Simulation summary

- BaSrZr2O6 (barium strontium zirconium oxide) (I-42m): rigid-ion Morse (force field) shear modulus (Hill average) 97.78 GPa, Young's modulus (Hill average) 243.2 GPa, elastic constant C11 252.6 GPa, elastic constant C12 99.48 GPa, elastic constant C13 87.89 GPa, elastic constant C33 387.3 GPa
- InAl5As6 (indium aluminum arsenide) (Cm), on the lattice of InAl5P6: HSE06@PBE computed band gap 2.08 eV
- In2Ga2AlP5 (R3m), at 0.5 GPa: SCAN hole mass (harmonic mean over directions) 0.249 m_e
- intermetallic MnNiCoPd (P4mm): r2SCAN density of states within about 0.2 eV of the Fermi level 0.735 states/eV per atom, mean Fermi velocity 3.136 10⁵ m/s, spin polarisation near the Fermi level -61.89 %, largest spin moment on one atom 3.790 μB
- MoTaS4 (molybdenum tantalum sulfide) (P-6m2): LDA volume 17.5 Å³/atom
- intermetallic TiTaRu2 (Fm-3m), at 6 GPa: PBE mean Fermi velocity 3.529 10⁵ m/s
- CaCr2SnO6 (calcium chromium tin oxide) (C2): r2SCAN largest spin moment on one atom 2.930 μB
- Ta2SeS (P-6m2): PET-MAD-S 1.6 (machine-learned potential) bulk modulus 154 GPa
- GaSc5N6 (P-6m2): PET-OMat-S (machine-learned potential) volume 13.3 Å³/atom
- zinc-blende GaP (F-43m), +2% uniaxial strain along [110], other dimensions held: GFN1-xTB (tight binding) lowest optical phonon at the zone centre (negative if imaginary) 283.0 cm⁻¹
- In2ClBr, atomically thin sheet, +2% biaxial strain in its plane: PBE hole mass (harmonic mean over directions) 0.438 m_e, energy relative to the unstrained cell 1.182 meV/atom, mean in-plane stress, positive in tension 0.360 N/m
- cubic Ba2YTaO6: GW (G0W0 from PBE) computed band gap 4.89 eV; vs experiment: band gap = 4.6 eV (powder, diffuse reflectance)
- SbBN2 (P-6m2): rev-vdW-DF2 volume 12.2 Å³/atom
- Sc2InAlN4 (scandium indium aluminum nitride) (P4/mmm): PBEsol (remark: doubtful) lowest optical phonon at the zone centre (negative if imaginary) -59.60 cm⁻¹, mean electronic relative permittivity 10.43, long-wavelength refractive index (mean over directions) 3.230
- intermetallic CoNi2Al3 (P4/mmm): LDA net moment 0.00 μB/atom
- Sn2Si (P3m1): GFN1-xTB (tight binding) shear modulus (Hill average) 18.49 GPa, Young's modulus (Hill average) 50.30 GPa, elastic constant C11 88.32 GPa, elastic constant C12 53.93 GPa, elastic constant C13 40.73 GPa, elastic constant C33 93.01 GPa
- Mn4Te3Se (Pm-3m): PBE (remark: not the ground state) net moment 2.26 μB/atom
- ScAl2BN4 (Pm): PBE0 computed band gap 5.06 eV
- Mo2ReS6 (P3m1), at 2 GPa: r2SCAN+rVV10 (remark: doubtful) net moment 0.10 μB/atom
- Mg3SeTe2 (Imm2), +0.75% biaxial strain in the (010) plane: CHGNet 0.3.0 (machine-learned potential) volume 32.0 Å³/atom
- Na2Ti8CrO19 (sodium titanium chromium oxide) (C2/m): PBE+U net moment 0.07 μB/atom
- Cd2SeTe (R3m), +1.5% biaxial strain in the (0001) plane: PBEsol lattice constant a 4.518 Å, lattice constant c 21.52 Å, density 5.651 g/cm³, mean distance to the nearest neighbour 2.694 Å, shortest distance from Te to its first shell of neighbours 2.790 Å, longest distance from Te to its first shell of neighbours 2.814 Å
- In4S5Se (C2), +1% uniaxial strain along [100]: HSE06@PBE (remark: doubtful: the step to a band edge, which was taken from another method's bands, may not hold here) computed smallest direct gap 1.363 eV
- LaBiFe2O6 (R3), no spin: LDA volume 10.6 Å³/atom
- ZnTe (F-43m), +2% biaxial strain in the (111) plane, other dimensions held: PBE lowest optical phonon at the zone centre (negative if imaginary) 155.3 cm⁻¹
- intermetallic NbAlBi (Cc): PET-OMat-S (machine-learned potential) energy of formation 0.07 eV/atom
- Mo2CoNiP2 (molybdenum cobalt nickel phosphide) (P-62m): PBE energy of formation -0.61 eV/atom
- Hf3Nb5C2N6 (Amm2), +2% biaxial strain in the (001) plane, other dimensions held: optB88-vdW density of states within about 0.4 eV of the Fermi level 0.350 states/eV per atom
- Mg2SbBr (R3m): SevenNet-0+D3(BJ) (machine-learned potential) (remark: doubtful: it relaxed to a cell whose proportions differ from the given one's by over 8%) volume 31.0 Å³/atom
- TaNbS2Te2 (P-6m2): r2SCAN+rVV10 density of states within about 0.2 eV of the Fermi level 0.816 states/eV per atom
- hexagonal close-packed Ni: EAM (force field) shear modulus (Hill average) 72.92 GPa, Young's modulus (Hill average) 189.6 GPa, energy relative to the fcc structure 20.15 meV/atom, Poisson's ratio (Hill average) 0.300, longitudinal speed of sound in a polycrystal 5.350 km/s, transverse speed of sound in a polycrystal 2.858 km/s; vs experiment: Ni (Fm-3m): shear modulus = 76 GPa (electroformed), Young's modulus = 210 GPa (298 K), Poisson's ratio = 0.31 (polycrystal, 295 K), longitudinal speed of sound = 5814 m/s (293 K, unmagnetized, hard), transverse speed of sound = 2990 m/s (polycrystal, unmagnetized)
- PdBrI (R3m): PBE density of states within about 0.4 eV of the Fermi level 1.202 states/eV per atom